Computed values

- Mo1 O3 (P-42₁m): PBE0 atomic volume 14 Å³ per atom [measured: Mo1 O3 (Pnma): volume = 12.69 Å³/atom (diffraction)]
- NaLi3O2 (P-4m2): HSE06 hybrid DFT (remark: doubtful: it includes the strain energy of another functional's geometry) E_form -1.6 eV/atom